First-principles data

| Formula | Space group | System | Theory | Calculated smallest valence-to-conduction band gap at the same k-point [eV] | measured |
|---|---|---|---|---|---|
| MgHgSe2 | I-42d | - | HSE12 | 1.919 | - |
| SrAuP | P63/mmc | (11-20) surface, 6.5 Å film | sX-LDA | 0.218 | - |
| RbNa₂TaSe₄(100) | I4̄2m, tetragonal | t_film = 7.5 Å | DFT-PBEsol | 2.190 | - |
| Ga₂Si₂O₇(010) | P2₁/c, monoclinic | t_film = 14.1 Å | r2SCAN+D3(BJ) | 3.677 | - |
| InHBr(001) | C2/m, monoclinic | t_film = 4.5 Å | HSE03 | 3.522 | - |
| SrAgP(112̄0) | P6₃/mmc, hexagonal | t_film = 4.4 Å | DFT-HSE06 | 1.029 | - |
| platinum diselenide (PtSe₂) | R3̄m, rhombohedral | two-dimensional crystal, 2 layers thick | r2SCAN+rVV10 | 1.361 | - |
| Rb₂ZrCl₄Br₂(010) | C2/m, monoclinic | t_film = 7.2 Å | DFT-PBEsol | 3.310 | bulk Rb2ZrCl4Br2 (alloy, Fm-3m): optical gap = 3.78 eV (optical band gap) |
| LiCl2 | P-1 | (100) surface, 14.0 Å film | DFT-r2SCAN | 3.104 | - |
| Rb₃LaCl₆ | C2/m, monoclinic | - | DFT-r2SCAN | 5.354 | - |
| Bi₂SeO₆(110) | Ccce, orthorhombic | t_film = 10.7 Å | HISS+SOC | 4.196 | - |
| Sr₂BeP₂(100) | Cmc2₁, orthorhombic | t_film = 5.9 Å | DFT-HSE06 | 1.528 | - |
| Cs2RbAsF6 | Fm-3m | (110) surface, 6.6 Å film | DFT-r2SCAN | 4.778 | - |
| SrMg2I6 | C2/m | sheet, 2 layers | GLLB-SC | 6.176 | - |
| tin monoxide (SnO) | P2₁2₁2₁, orthorhombic | (010) surface, t_film = 10.9 Å | DFT-HSE06 | 1.907 | bulk SnO (P4/nmm): smallest direct gap = 2.5 eV |
| RbLiSe(100) | P4/nmm, tetragonal | t_film = 20.5 Å | vdW-DF-C09 | 2.347 | - |
| Ga₅NAs₄(100) | Imm2, orthorhombic | t_film = 3.8 Å | BEEF-vdW | 2.053 | - |
| CaTi₂WO₈(010) | C2/m, monoclinic | t_film = 9.6 Å | DFT-HSE06 | 3.459 | - |
| CdZn₂S₃ | Cc, monoclinic | - | DFT-PBEsol | 1.614 | - |
| TeSe2 | R-3m | - | HISS | 0.746 | - |
| YInSe₃ | R3m, rhombohedral | - | HISS | 1.889 | - |
| InAl₂P₂As | P6₃mc, hexagonal | - | HISS | 2.152 | - |
| Cd₄ZnS₄Se(112̄0) | R3m, rhombohedral | t_film = 4.1 Å | DFT-HSE06 | 3.100 | - |
| perovskite calcium metaplumbate(001) | - | t_film = 11.3 Å | DFT-PBEsol | 0.727 | - |